According to r²SCAN+D3(BJ)-ATM, CdOZr₃ (Cmcm, #63) has a volume of 18.1 Å³/atom. Experiment gives NaO (P-62m) a volume of 12.40 Å³/atom (diffraction). At the r2SCAN level, NaO (Cmce, #64) shows a volume of 12.9 Å³/atom. At the MACE-MPA-0 (machine-learned potential) level, AuLaS₂ (Pnnm, #58) shows a volume of 25.8 Å³/atom. According to MS-B86bl, HfGeN2O (I4mm) has a volume of 15.4 Å³/atom. According to EAM (force field), PdTa (P4/nmm, #129) (remark: doubtful: it relaxed to a cell whose proportions differ from the given one's by over 8%) has a volume of 17.1 Å³/atom. At the r²SCAN+rVV10 level, Ag₂Au₅V (I4/mmm, #139) shows a volume of 16.9 Å³/atom. At the HSE06 level, CdSe₃Zn₂ (P3m1, #156) shows a volume of 25.1 Å³/atom. At the PET-MAD-S 1.6 (machine-learned potential) level, ScGaN2 (R-3m) shows a volume of 10.3 Å³/atom.